Simulation summary

* Ba6Al2TeO12 (Fmmm), (001) surface: band alignment in G0W0 (on r2SCAN's bands) G0W0 ionization potential of the most stable surface 4.28 eV, EA (G0W0) -0.45 eV
* CsCdAlTe₃(100) (C222₁): r2SCAN+rVV10 surface energy 0.2 J/m2
* As2S3 (P63cm), (11-21) surface: r2SCAN+rVV10 surface energy 0.3 J/m2
* SrAg₂SiSe₄ (I222): r2SCAN+rVV10 shear modulus of elasticity 17 GPa, Young's modulus 46 GPa
* Ni₄GaSi₇(110) (P4̄3m), spin-unpolarized: DFT (PBEsol) surface energy 1.4 J/m2
* NiCd₂ (I4/mcm): DFT (PBEsol) calculated band gap 0.0 eV
* Li15MnO7N (Pm): r2SCAN meta-GGA lowest optical phonon frequency at Γ 89 cm^-1
* TiCr₂(001) (I4/mmm): r2SCAN meta-GGA surface energy 1.9 J/m2
* β-YDS: PBE0 magnetic moment 0.0 μ_B/atom
* La2BC (P21/m), (101) surface: r2SCAN meta-GGA E_vac − EF 2.7 eV
* Ti7Nb2N9 (R-3m): r2SCAN meta-GGA formation enthalpy -1.8 eV atom⁻¹
* RhTe₂ (rhodium ditelluride) (C2/m): r2SCAN+rVV10 mean atomic volume 24 Å3/atom [measured: RhTe2 (Pa-3): volume 22.27 Å³/atom (diffraction)]
* TbZr₂Te₄(001) (C2/m): PET-MAD non-dissociative NH₃ adsorption energy for structures optimised and evaluated with a machine-learning interatomic potential -1.31 eV
* DyLuCu₂O₄ (P3̄m1): optB86b-vdW formation enthalpy -2.5 eV atom⁻¹
* ScAl₄P₅ (Cmc2₁): r2SCAN meta-GGA mean atomic volume 22 Å3/atom
* Pd₄Zn₃Al (P4/mmm): r2SCAN meta-GGA mean atomic volume 14 Å3/atom